crystal & symmetry & system & measured & theory & remark & result \\
\hline
diamond-cubic Ge & Fd$\bar{3}$m & - & longitudinal speed of sound = 5.18 km/s (293 K), transverse speed of sound = 3.1 km/s (293 K), Debye temperature = 374 K (compiled low-temperature limit) & DFT-r2SCAN & - & isotropic aggregate V$_{P}$ 5.239 km/s; polycrystalline shear wave velocity 3.223 km/s; Debye temperature Θ$_{D}$ from the average sound velocity 372.7 K \\
CuAu-ordered Al$_{0.5}$Ga$_{0.5}$N & - & - & - & DFT-PBE & doubtful: it includes the strain energy of another functional's geometry & mixing energy relative to GaN and AlN in the F$\bar{4}$3m structure 1.994 meV atom⁻¹ \\
NNaSn & P6$_{3}$mc & substitutional antimony on the tin site (Sb$_\text{Sn}$), substitution level 1/8 & - & DFT-PBEsol & - & ΔE$_{sub}$ 1.00 eV \\
ordered SnS$_{1.5}$Se$_{0.5}$ & P3m1 & substitutional phosphorus on the selenium site (P$_\text{Se}$) (site 2 of 2), 16.7% P-doped & - & PBE+D3(BJ) & doubtful: the moment doesn't fit the electron count, so bands are partly filled on this k-mesh & M$_{tot}$ per cell 0.743 μ_B; highest spin magnetic moment among all atomic sites 0.123 μ_B \\
ordered Cd$_{0.25}$Zn$_{0.75}$O & P3m1 & (11$\bar{2}$0) facet, thickness t = 4.9 Å & - & DFT-r2SCAN & doubtful: it includes the strain energy of another functional's geometry & specific surface energy 1.02 J/m2 \\
ordered Ge$_{0.5}$Si$_{0.5}$O$_{2}$ & P2/c & neutral silicon vacancy defect (Vac$_\text{Si}$), vs. pure elements, 24 atoms/cell & - & PBE+D3 & doubtful: it includes the strain energy of another functional's geometry & formation energy E$_{f}$ 13.32 eV \\
IrO2 & P42/mnm & (100) surface, 6.8 Å film & - & DFT-PBEsol & doubtful: it includes the strain energy of another functional's geometry & specific surface energy 2.31 J/m2 \\
C$_{3}$Ge$_{5}$ & Cm & (010) facet, thickness t = 5.0 Å & - & rev-vdW-DF2 & - & EA 4.23 eV \\
ordered Sn$_{0.5}$Ge$_{0.5}$Bi$_{2}$Te$_{4}$ & C2/m & nanosheet, 2 monolayers & - & rev-vdW-DF2 & - & cleavage energy E$_{cl}$ 0.33 J/m2 \\
4H-NbSe2 & P-6m2 & sheet, 2 layers & NbSe2 (P63/mmc): work function = 5.9 eV & DFT-r2SCAN & - & WF 5.75 eV \\
Hf$_{2}$Ni$_{3}$Si$_{4}$ & Cmce & (110) facet, thickness t = 9.6 Å & - & DFT-r2SCAN & - & computed band gap 0.00 eV \\
Au4Ag & R-3m & - & - & EAM (force field) & - & bulk modulus B$_{0}$ 150 GPa \\
ordered Mg$_{0.5}$Zn$_{0.5}$O & R$\bar{3}$m & neutral magnesium vacancy defect (Vac$_\text{Mg}$), vs. pure elements, 28 atoms/cell & - & PBE+D3 & doubtful: it includes the strain energy of another functional's geometry & formation energy E$_{f}$ 7.77 eV \\
ordered In$_{0.5}$Al$_{0.5}$N & P3m1 & substitutional carbon on the nitrogen site (C$_\text{N}$) (site 5 of 6), 5.56% C-doped & - & DFT-HSE06 & - & computed electronic gap between occupied and empty levels 0.000 eV; M$_{tot}$ per cell 1 μ_B; highest spin magnetic moment among all atomic sites 0.289 μ_B \\
Cl$_{3}$KNa$_{2}$ & Immm & (010) facet, thickness t = 11.8 Å & - & r2SCAN+D3(BJ) & - & IP 6.69 eV \\
CFe$_{2}$Li$_{2}$S & P4mm & - & - & DFT-PBEsol & - & cell parameter a 3.501 Å; c-axis length 5.382 Å \\
In5GaTe3Se3 & Cm & sheet, 2 layers & - & PBE0@PBE & doubtful & EA 3.71 eV \\
zinc-blende ClCu & F$\bar{4}$3m & (110) facet, thickness t = 11.5 Å & bulk ClCu (F-43m): band gap = 3.4 eV & SCAN & doubtful: the cells may differ in a second way, such as a distortion that only some of them made, so their differences needn't come from the stated change & computed smallest valence-to-conduction band gap at the same k-point 1.897 eV \\
AuCuLi & Imma & - & - & DFT-PBE & - & cell parameter a 4.919 Å; unit-cell edge length b 5.511 Å; c-axis length 7.257 Å \\
L12 Ag3Mg & Pm-3m & (111) surface, 7.2 Å film & - & DFT-PBE & doubtful: the k-mesh, or the interpolation on it, may be too coarse & electronic density of states near the Fermi level (within about 0.2 eV) 0.399 states/eV per atom \\
AgO4I & I-42m & S substituting for I, 1 in 4 & - & r2SCAN+D3(BJ) & - & cell parameter a 5.051 Å; doped-site bond distance d$_{avg}$, averaged over the 4 nearest neighbours 1.486 Å; change in cell volume per atom -5.126 % \\
Mn2ZnAl & P4/mmm & - & - & DFT-PBEsol & - & total magnetic moment per atom 1.31 μB per atom \\
ordered Sc$_{0.5}$In$_{0.5}$N & I4$_{1}$/amd & (001) facet, thickness t = 9.1 Å & - & DFT-PBEsol & - & IP 3.85 eV \\
Co$_{4}$LaNi & Cmmm & - & - & DFT-PBEsol & - & electronic density of states near the Fermi level (within about 0.4 eV) 1.317 states/eV per atom; spin polarization around the Fermi energy -63.72 %; highest spin magnetic moment among all atomic sites 1.446 μ_B \\